Experimentally, AuSn (δ, NiAs type, P63/mmc) has a density of 11.74 g/cm³. At the PBEsol level, AuSn (space group Pnma) (remark: doubtful) shows a density of 12.28 g/cm³.
In experiments on RuSi (P213), the density is 8.25 g/cm³ (FeSi type) and a = 4.7 Å (cubic, T^4). According to PBEsol, B20 RuSi has a density of 8.313 g/cm³, a mean distance to the nearest neighbour of 2.380 Å, a lattice constant a of 4.691 Å and a mean distance from the Ru site to its 13 nearest neighbours of 2.683 Å.
At the r2SCAN level, PbSi3C2Ge2 (space group Cmm2) shows a density of 5.674 g/cm³, a mean distance to the nearest neighbour of 2.105 Å, a lattice constant a of 6.344 Å, a lattice constant b of 7.910 Å, a lattice constant c of 5.374 Å and a mean distance from the Pb site to its 4 nearest neighbours of 2.595 Å.
According to r2SCAN, PtLu2Li (space group Fm-3m) has a density of 11.40 g/cm³, a mean distance to the nearest neighbour of 2.967 Å, a lattice constant a of 6.852 Å and a mean distance from the Lu site to its 8 nearest neighbours of 2.967 Å.
According to PBE+D3(BJ), PtTaS4 (space group P2/m) has a density of 7.311 g/cm³, a mean distance to the nearest neighbour of 2.425 Å, a lattice constant a of 5.489 Å, a lattice constant b of 3.496 Å, a lattice constant c of 5.970 Å and a β of the conventional cell of 90.52 °.
According to PBEsol, LiNbS3 (space group P4mm) has a density of 2.700 g/cm³, a mean distance to the nearest neighbour of 2.327 Å, a lattice constant a of 4.693 Å, a lattice constant c of 5.474 Å and a mean distance from the S site to its first shell of neighbours of 2.417 Å.
In the lab, CdSe (F-43m) shows a density of 5.674 g/cm³ (sphalerite) and a = 6.077 Å (zinc blende). According to PBEsol, cubic CdSe (space group F-43m) has a density of 5.627 g/cm³, a mean distance to the nearest neighbour of 2.637 Å, a lattice constant a of 6.090 Å and a mean distance from the Se site to its 4 nearest neighbours of 2.637 Å.
According to PBE, Co2CO (space group P-6m2) has a density of 7.180 g/cm³, a mean distance to the nearest neighbour of 2.009 Å, a lattice constant a of 2.765 Å, a lattice constant c of 5.096 Å and a mean distance from the Co site to its 6 nearest neighbours of 2.044 Å.
According to PBEsol, ZnB4In (space group Pmmm) has a density of 6.193 g/cm³, a mean distance to the nearest neighbour of 2.020 Å, a lattice constant a of 3.122 Å, a lattice constant b of 3.557 Å, a lattice constant c of 5.395 Å and a mean distance from the In site to its 12 nearest neighbours of 2.547 Å.
At the PBE level, ZrAlN2 (space group P-3m1) shows a density of 5.727 g/cm³, a mean distance to the nearest neighbour of 2.153 Å, a lattice constant a of 3.016 Å, a lattice constant c of 5.383 Å and a mean distance from the Al site to its 6 nearest neighbours of 2.101 Å.
At the PBEsol level, Ag3Eu (space group Fm-3m) shows a density of 9.465 g/cm³, a mean distance to the nearest neighbour of 3.004 Å, a lattice constant a of 6.936 Å and a mean distance from the Ag site to its 8 nearest neighbours of 3.004 Å.
At the PBEsol level, Mg4Se3S (space group P-43m) shows a density of 3.016 g/cm³, a mean distance to the nearest neighbour of 2.505 Å, a lattice constant a of 5.864 Å and a mean distance from the Mg site to its 4 nearest neighbours of 2.540 Å.
According to PBEsol, TlCe3 (space group Pm-3m) ((001) in-plane biaxial strain of +2%) has a density of 9.771 g/cm³, a mean distance to the nearest neighbour of 3.326 Å, a shortest distance from Tl to its first shell of neighbours of 3.326 Å, a longest distance from Tl to its first shell of neighbours of 3.397 Å and a strain normal to the (001) plane of -2.325 %.
Experimentally, unstrained PbS (galena, Fm-3m) has a density of 7.6 g/cm³. At the PBEsol level, galena (PbS) (space group Fm-3m) (-1.5% uniaxial strain along [001]) shows a density of 7.815 g/cm³, a mean distance to the nearest neighbour of 2.908 Å, a shortest distance from S to its first shell of neighbours of 2.908 Å, a longest distance from S to its first shell of neighbours of 2.957 Å and a mean transverse strain of 0.144 %.
Experimentally, AgF (Fm-3m) has a density of 7.076 g/cm³ (293 K). At the PBEsol level, AgF (space group P6_3/mmc) shows a density of 6.028 g/cm³, a mean distance to the nearest neighbour of 2.365 Å, a lattice constant a of 4.096 Å, a lattice constant c of 4.811 Å and a mean distance from the Ag site to its 4 nearest neighbours of 2.375 Å.
According to PBEsol, TiSiO4 (space group Pmc2_1) has a density of 2.071 g/cm³, a mean distance to the nearest neighbour of 1.681 Å, a lattice constant a of 5.624 Å, a lattice constant b of 7.634 Å, a lattice constant c of 5.228 Å and a mean distance from the Ti site to its 4 nearest neighbours of 1.800 Å.
When VAs (Pnma) is measured, the density is 6.28 g/cm³ and a = 5.85, b = 3.366, c = 6.289 Å (powder X-ray diffraction, on the paper's own axes). According to PBEsol, MnP-type VAs (space group Pnma) has a density of 7.086 g/cm³, a mean distance to the nearest neighbour of 2.410 Å, a lattice constant a of 5.791 Å, a lattice constant b of 3.278 Å, a lattice constant c of 6.216 Å and a mean distance from the V site to its 6 nearest neighbours of 2.514 Å.
At the PBE level, AlInHg (space group F-43m) shows a density of 7.510 g/cm³, a mean distance to the nearest neighbour of 2.908 Å, a lattice constant a of 6.715 Å and a mean distance from the Hg site to its 8 nearest neighbours of 2.908 Å.
As measured, AlN (P63mc) has a density of 3.255 g/cm³ (ceramic, 98-99.8% purity). According to r2SCAN, AlN (space group P-6m2) has a density of 3.853 g/cm³, a mean distance to the nearest neighbour of 2.072 Å, a lattice constant a of 2.820 Å, a lattice constant c of 2.564 Å and a shortest distance from Al to another atom of 2.072 Å.
Experiment gives NaF (Fm-3m) a density of 2.79 g/cm³ (villiaumite, cubic) and a = 4.62 Å (298 K). At the PBEsol level, rock-salt NaF (space group Fm-3m) shows a density of 2.812 g/cm³, a mean distance to the nearest neighbour of 2.314 Å, a lattice constant a of 4.629 Å and a mean distance from the Na site to its 6 nearest neighbours of 2.314 Å.
At the PBE level, Li5In3O4 (space group C2/m) shows a density of 4.331 g/cm³, a mean distance to the nearest neighbour of 2.021 Å, a lattice constant a of 9.545 Å, a lattice constant b of 6.577 Å, a lattice constant c of 6.156 Å and a β of the conventional cell of 118.5 °.
According to PBEsol, NbZrF6 (space group Fm-3m) ((001) in-plane biaxial strain of +1.5%) has a density of 3.444 g/cm³, a mean distance to the nearest neighbour of 2.069 Å, a shortest distance from Zr to its first shell of neighbours of 2.052 Å, a longest distance from Zr to its first shell of neighbours of 2.084 Å and a strain normal to the (001) plane of -0.229 %.
In the lab, W0.50Ta0.50Se2 (alloy, CdCl2 type, R-3m) shows a density of 8.999 g/cm³ (powder, X-ray density). At the rev-vdW-DF2 level, TaWSe4 (space group P-6m2) shows a density of 8.831 g/cm³, a mean distance to the nearest neighbour of 2.575 Å, a lattice constant a of 3.376 Å, a lattice constant c of 12.97 Å and a mean distance from the Se site to its 3 nearest neighbours of 2.575 Å.
According to PBEsol, FeCdSSe (space group Cm) has a density of 5.103 g/cm³, a mean distance to the nearest neighbour of 2.351 Å, a lattice constant a of 6.840 Å, a lattice constant b of 3.991 Å, a lattice constant c of 6.661 Å and a β of the conventional cell of 90.82 °.